First-principles data

[r2SCAN+SOC] TaW₂Ti in Pm: average volume per atom = 16.5 Å³/atom
[DFT-LDA] ordered Cs₀.₂K₀.₈H in C2/m, -1% biaxial strain parallel to (001): average volume per atom = 21.8 Å³/atom
[MACE-MPA-0 (machine-learned potential)] LiHg₂GaTe₄ in I4̄2m: average volume per atom = 34.1 Å³/atom
[vdW-DF3-opt2] Be₈SeO₇ in P3m1: average volume per atom = 8.1 Å³/atom
[MS1] Ti₇Cr in Cmmm: average volume per atom = 16.6 Å³/atom
[HSE06 hybrid DFT] SnPb₃Se₃Te in R3m: average volume per atom = 33.7 Å³/atom
[r2SCAN meta-GGA] In₄NPAs₂ in P4̄2m: average volume per atom = 24.1 Å³/atom
[GFN1-xTB (tight binding)] ordered GaP₀.₇₅As₀.₂₅ in Pmm2: average volume per atom = 22.8 Å³/atom
[AM05] V2Os3 in I4/mmm: average volume per atom = 13.5 Å³/atom
[r2SCAN+rVV10] MgMoSe₄ in C2/c: average volume per atom = 24.5 Å³/atom
[HSE06 hybrid DFT] L12 Fe3Pt in Pm-3m: average volume per atom = 13.5 Å³/atom [measured: volume = 12.97 Å³/atom (diffraction)]
[HSE06 hybrid DFT] K4IClBr2 in I-4: average volume per atom = 51.6 Å³/atom